Calculated properties

rhombohedral Li2CdZnP2 (R3m) was studied in HSE06, where its theoretical band gap equals 1.78 eV. Within HSE06, orthorhombic BaSiN2 (Cmce) is found to have a theoretical band gap of 4.14 eV. In the lab, BaSiN2 (Cmce) shows an optical gap of 4.1 eV (roughly, at an unstated temperature). triclinic Cr2O3F (P1) was studied in r²SCAN+U, where its theoretical band gap equals 0.13 eV. Within r2SCAN, tetragonal EuPtAs (I41md) is found to have a K0 of 96 GPa. Cs3KV2O6F2 (P-3m1) was studied in r²SCAN+rVV10, where its K0 equals 28 GPa. Within r2SCAN, tetragonal Fe2V4O13 (iron tetrapolyvanadate) (P4/m) is found to have a magnetic moment of 0.00 μB/atom. trigonal Al2O3 (alumina) (P-31c) was studied in HSE06, where its average volume per atom equals 8.6 Å³/atom. In experiments on Al2O3 (R-3c), the volume is 8.47 Å³/atom (diffraction). EuVO3 (Pnma) was studied in r2SCAN, where its elastic shear modulus equals 99 GPa and its Young's modulus (Y) equals 254 GPa. PuMnH8 (Fm-3m) was studied in r2SCAN, where its average volume per atom equals 6.6 Å³/atom. Within r2SCAN, cubic MnNi2Be (Fm-3m) is found to have a highest magnetic moment on any atom of 3.42 μ_B, a magnetization of 1.35 T, a spin polarization ratio at the Fermi energy (absolute value) of 19 % and an energetic preference for ferromagnetism over the lowest-lying alternative ordering of 101 meV per magnetic atom. tetragonal Na2CdS2 (I41/acd) was studied in r2SCAN, where its magnetic moment equals 0.00 μB/atom. monoclinic ZnWO4 (zinc tungstate) (P2/c) was studied in r2SCAN, where its elastic shear modulus equals 55.4 GPa and its Young's modulus (Y) equals 149 GPa. Within r²SCAN+rVV10, monoclinic Sb2SeS2 (P21) is found to have a mass per unit volume of 4.49 g/cm^3, an energy relative to competing phases of 52 meV atom⁻¹ and a crystal binding energy relative to isolated atoms of 3.15 eV per atom. monoclinic IrC2O2Cl3 (C2/m) was studied in r²SCAN+D4, where its magnetic moment equals 0.00 μB/atom. Within r2SCAN, xenotime-type lutetium phosphate is found to have a mass per unit volume of 6.48 g/cm^3, an energy relative to competing phases of -180 meV atom⁻¹ and a crystal binding energy relative to isolated atoms of 6.41 eV per atom. In experiments on it, the density is 6.53 g/cm³. Within r²SCAN+U, rhombohedral AlMoO3 (R-3) is found to have an energy relative to competing phases of 19 meV atom⁻¹. Rh3AgZn4 (P4/mmm) was studied in r2SCAN, where its formation enthalpy equals -0.40 eV per atom. Within HSE06, defect chalcopyrite cadmium indium telluride is found to have a theoretical minimum direct energy gap of 1.69 eV, a mass per unit volume of 5.55 g/cm^3 and an energy relative to competing phases of -18 meV atom⁻¹. Experiment gives CdIn2Te4 (I-4) a smallest direct gap of 1.25 eV and a density of 5.9 g/cm³ (defect chalcopyrite). Rb4Fe5O10 (I-4) was studied in r²SCAN+U, where its magnetic moment equals 0.00 μB/atom. Within r2SCAN, cubic Li2RhAl (F-43m) is found to have a formation enthalpy of -0.48 eV per atom. tetragonal Rb2MnF4 (rubidium tetrafluoromanganate(II)) (I4/mmm) was studied in r²SCAN+rVV10, where its mass per unit volume equals 4.14 g/cm^3, its energy relative to competing phases equals -3 meV atom⁻¹ and its crystal binding energy relative to isolated atoms equals 4.25 eV per atom. Experiment gives it a density of 3.987 g/cm³ (K2NiF4 type, X-ray density). Within r2SCAN, UAlSi (I-4m2) (remark: the magnetic order is undecided) is found to have a magnetic moment of 0.01 μB/atom. Within r2SCAN, cubic Li3EuMoN4 (P-43m) is found to have a mass per unit volume of 4.37 g/cm^3, a crystal binding energy relative to isolated atoms of 4.27 eV per atom and a D(EF) of 0.865 per eV per atom. K3BS3 (P21/m) was studied in PBE, where its average volume per atom equals 27.8 Å³/atom. In the lab, K3BS3 (P21/c) shows a volume of 25.76 Å³/atom (diffraction).